{"compound": "orthorhombic SiSe2", "system": "biaxially strained by -1.5% in the (001) plane", "experimental value": "unstrained SiSe2 (bulk chain structure of edge-sharing tetrahedra, Ibam): highest zone-centre phonon 515 cm⁻¹ (Raman)", "method": "rev-vdW-DF2", "remark": "without LO-TO splitting", "maximum zone-center phonon frequency (no LO-TO splitting) [cm-1]": 483}
{"compound": "CsAgMoS4", "space_group": "F-43m", "method": "PET-OMat-S (machine-learned potential)", "remark": "without LO-TO splitting", "maximum zone-center phonon frequency (no LO-TO splitting) [cm-1]": 483}
{"compound": "NbMo", "space_group": "Cmmm", "system": "at 4 GPa", "method": "DFT (PBE)", "remark": "without LO-TO splitting", "maximum zone-center phonon frequency (no LO-TO splitting) [cm-1]": 251}
{"compound": "KAg2PS4", "space_group": "I-42m", "method": "PET-OMAD-S (machine-learned potential)", "remark": "without LO-TO splitting", "maximum zone-center phonon frequency (no LO-TO splitting) [cm-1]": 515}
{"compound": "Al2PAs", "space_group": "P-4m2", "method": "RPBE", "remark": "without LO-TO splitting", "maximum zone-center phonon frequency (no LO-TO splitting) [cm-1]": 403}
{"compound": "ScSbSeTe2", "system": "sheet, +2% biaxial strain in its plane", "method": "DFT (PBEsol)", "remark": "without LO-TO splitting", "maximum zone-center phonon frequency (no LO-TO splitting) [cm-1]": 240}
{"compound": "WMoO6", "space_group": "P4cc", "method": "SevenNet-0 (machine-learned potential)", "remark": "without LO-TO splitting", "maximum zone-center phonon frequency (no LO-TO splitting) [cm-1]": 1031}
{"compound": "In2GeSiO7", "space_group": "Cm", "system": "biaxially strained by +1.5% in the (100) plane", "method": "DFT (PBE)", "remark": "without LO-TO splitting", "maximum zone-center phonon frequency (no LO-TO splitting) [cm-1]": 1030}
{"compound": "Ti2MoAl5", "space_group": "Pmm2", "method": "PET-OMAD-S (machine-learned potential)", "remark": "without LO-TO splitting", "maximum zone-center phonon frequency (no LO-TO splitting) [cm-1]": 366}
{"compound": "Al3GaN4", "space_group": "Pm-3m", "system": "at 16 GPa", "method": "revPBE", "remark": "without LO-TO splitting", "maximum zone-center phonon frequency (no LO-TO splitting) [cm-1]": 712}
{"compound": "Pr2ZnO4", "space_group": "I4/mmm", "method": "CHGNet 0.3.0 (machine-learned potential)", "remark": "without LO-TO splitting", "maximum zone-center phonon frequency (no LO-TO splitting) [cm-1]": 446}
{"compound": "HfO2", "space_group": "P42/nmc", "system": "+0.75% biaxial strain in the (001) plane", "experimental value": "unstrained HfO2 (P21/c): highest zone-centre phonon 773 cm⁻¹ (Raman scattering)", "method": "DFT (PBE)", "remark": "without LO-TO splitting", "maximum zone-center phonon frequency (no LO-TO splitting) [cm-1]": 642}